Experimentally, unstrained TiO2 (rutile, P42/mnm) has a smallest direct gap of 3.2 eV. rutile TiO2 [P42/mnm] (-0.5% biaxial strain in the (001) plane) was studied in AM05, where its calculated smallest direct gap equals 1.801 eV. Within PET-OMat-S (machine-learned potential), Co2P [Fm-3m] is found to have a longitudinal speed of sound in a polycrystal of 7.154 km/s, a transverse speed of sound in a polycrystal of 3.946 km/s and an elastic Debye temperature of 581.4 K. Within PBE, CdSiH3F3 [Pmmm] is found to have a calculated band gap of 0.00 eV. Within PBEsol, Tl2MgZnH6 [Fm-3m] (+0.8% biaxial strain in the (110) plane) (remark: doubtful) is found to have a hole mass (harmonic mean over directions) of 0.491 m_e. Within PBEsol, HfNb2VO8 [Cmmm] (+1.6% uniaxial strain along [001]) is found to have a longest distance from O to its first shell of neighbours of 2.075 Å and a mean transverse strain of -0.520 %. Within PBEsol, TiSi3O8 [C2] (remark: doubtful) is found to have an electron effective mass of 5.99 electron masses. CdHgSe2 (cadmium mercury selenide) [R3m] (-2% equibiaxial strain in (0001)) was studied in PET-OMAD-S (machine-learned potential), where its volume equals 27.9 Å³ per atom. intermetallic MgW [Cmmm] (-3% equibiaxial strain in (010)) was studied in PBE, where its calculated band gap equals 0.00 eV. B2NAs [P-6m2] was studied in SCAN (remark: doubtful: it includes the strain energy of another functional's geometry), where its formation energy equals 0.63 eV per atom. Within revPBE, HfSnO4 (hafnium tin oxide) [P-4m2] is found to have a calculated smallest direct gap of 1.929 eV. Within rVV10, NbWSe4 [P-6m2] is found to have a volume of 22.1 Å³ per atom. Within PBE+U, K3MgCo2F9 (potassium magnesium cobalt fluoride) [P4/mmm] is found to have a largest spin moment on one atom of 2.800 μB. CoNiGeSi [P21] (-1.5% equibiaxial strain in (100)) was studied in MS2, where its calculated band gap equals 0.00 eV. In experiments on Sr2InTaO6 (P21/c), the band gap is 3.84 eV (powder, diffuse reflectance). Sr2InTaO6 (strontium indium tantalum oxide) [Fm-3m] was studied in AM05, where its calculated smallest direct gap equals 4.158 eV. intermetallic AuCu2Sn3 [P-3m1] was studied in LAK, where its density of states within about 0.4 eV of the Fermi level equals 0.335 states/eV per atom. TaNbO5 (tantalum niobium oxide) [P2/m] (-0.5% equibiaxial strain in (100)) was studied in PBEsol, where its hole mass (harmonic mean over directions) equals 1.718 m_e, its energy relative to the unstrained cell equals 0.748 meV/atom and its mean in-plane stress, positive in tension equals -1.594 GPa.